{"compound": "Ta3N5", "space_group": "Cmcm", "system": "+3% uniaxial strain along [100]", "method": "PET-OMAD-S (machine-learned potential)", "V/N [Å³/atom]": 12.8, "experiment": "unstrained Ta3N5 (Cmcm): volume = 12.73 Å³/atom (diffraction)"}
{"compound": "orthorhombic Au₂Ag₆Sb", "space_group": "Immm", "method": "HSE06", "V/N [Å³/atom]": 18.5}
{"compound": "hexagonal tungsten monocarbide", "space_group": "P6̄m2", "system": "-2.4% [11̄00] uniaxial strain", "method": "PET-MAD-S 1.6 (machine-learned potential)", "V/N [Å³/atom]": 10.4, "experiment": "unstrained WC (P-6m2): volume = 10.38 Å³/atom (diffraction)"}
{"compound": "rhombohedral ordered SnS₀.₂Te₀.₈", "space_group": "R3̄m", "system": "at a pressure of 6 GPa", "method": "PET-OMat-S (machine-learned potential)", "V/N [Å³/atom]": 27.8}
{"compound": "orthorhombic R-13B1", "space_group": "Cmc2₁", "method": "BEEF-vdW", "V/N [Å³/atom]": 18.9, "experiment": "CBrF3 (P21/c): volume = 17.63 Å³/atom (2 K, diffraction)"}
{"compound": "TaNbCN", "space_group": "R-3m", "method": "PBEsol", "V/N [Å³/atom]": 10.8}
{"compound": "GdSn3", "space_group": "Pm-3m", "method": "MACE-MPA-0 (machine-learned potential)", "remark": "not the ground state", "V/N [Å³/atom]": 26.4, "experiment": "volume = 25.46 Å³/atom (diffraction)"}
{"compound": "orthorhombic MnSi₆", "space_group": "Cmcm", "method": "PBEsol", "V/N [Å³/atom]": 13.5}
{"compound": "LuPt2Al", "space_group": "Fm-3m", "method": "HSE12s", "V/N [Å³/atom]": 17.3}
{"compound": "tetragonal CdMgTiSe₄", "space_group": "I4̄", "method": "PBEsol", "V/N [Å³/atom]": 26.5}
{"compound": "trigonal Hf₂ZrSe₅Te", "space_group": "P3m1", "method": "rev-vdW-DF2", "V/N [Å³/atom]": 25.7}
{"compound": "cubic Sr₂Au₆In", "space_group": "Fm3̄m", "system": "at a pressure of 0.5 GPa", "method": "PET-MAD-S 1.6 (machine-learned potential)", "V/N [Å³/atom]": 23.7}
{"compound": "InTaNi2", "space_group": "P4/mmm", "method": "r²SCAN+rVV10", "V/N [Å³/atom]": 14.8}
{"compound": "orthorhombic CaVCrB₆", "space_group": "Imm2", "system": "+0.8% equibiaxial strain in (001)", "method": "HSE06", "V/N [Å³/atom]": 9.4}
{"compound": "orthorhombic ordered SnS₀.₂₅Se₀.₇₅", "space_group": "Cmmm", "method": "r2SCAN", "V/N [Å³/atom]": 26.5}
{"compound": "tetragonal Cu₂CrSiSe₄", "space_group": "I4̄2m", "method": "r2SCAN", "V/N [Å³/atom]": 21.5}
{"compound": "monoclinic ordered GeTe₀.₅S₁.₅", "space_group": "C2", "method": "r2SCAN", "V/N [Å³/atom]": 27.5}
{"compound": "monoclinic Li₄Nb₄SO₇", "space_group": "Cm", "system": "+0.75% equibiaxial strain in (001)", "method": "r2SCAN", "V/N [Å³/atom]": 10.5}
{"compound": "trigonal Ta₂TiSiC₄", "space_group": "P3m1", "system": "-2% equibiaxial strain in (101̄0)", "method": "PBEsol", "V/N [Å³/atom]": 12.4}
{"compound": "triclinic C₉H₅F₃MoO₃", "space_group": "P1", "system": "at a pressure of 4 GPa", "method": "PET-OMat-S+D3(BJ) (machine-learned potential)", "V/N [Å³/atom]": 10.1, "experiment": "C9H5F3MoO3 (P1) at ambient pressure: volume = 12.06 Å³/atom (123 K, diffraction)"}
{"compound": "orthorhombic CdZn₄S₂Se₃", "space_group": "Imm2", "system": "-3% equibiaxial strain in (100)", "method": "r2SCAN", "V/N [Å³/atom]": 21.8}
{"compound": "W3Pd2", "space_group": "I4/mmm", "method": "rMS-RPBEl", "V/N [Å³/atom]": 15.2}
{"compound": "CCl3F3Si", "space_group": "C2/m", "system": "at 1.5 GPa", "method": "rVV10", "V/N [Å³/atom]": 18.3, "experiment": "CCl3F3Si (C2/m) at ambient pressure: volume = 21.24 Å³/atom (diffraction)"}
{"compound": "rhombohedral Mg₂Hg₃Zn₂S₇", "space_group": "R3m", "method": "PBEsol", "V/N [Å³/atom]": 22.8}